PBEsol run on Ga2AlN3 [P-4m2], neutral H interstitial, 48-atom cell finished: calculated largest gap near EF = 2.226 eV, calculated HOMO-LUMO energy gap ΔEHL = 0.000 eV; vs measured: Ga2AlN3 (alloy, P63mc): band gap 4.09 eV (film, photoluminescence peak)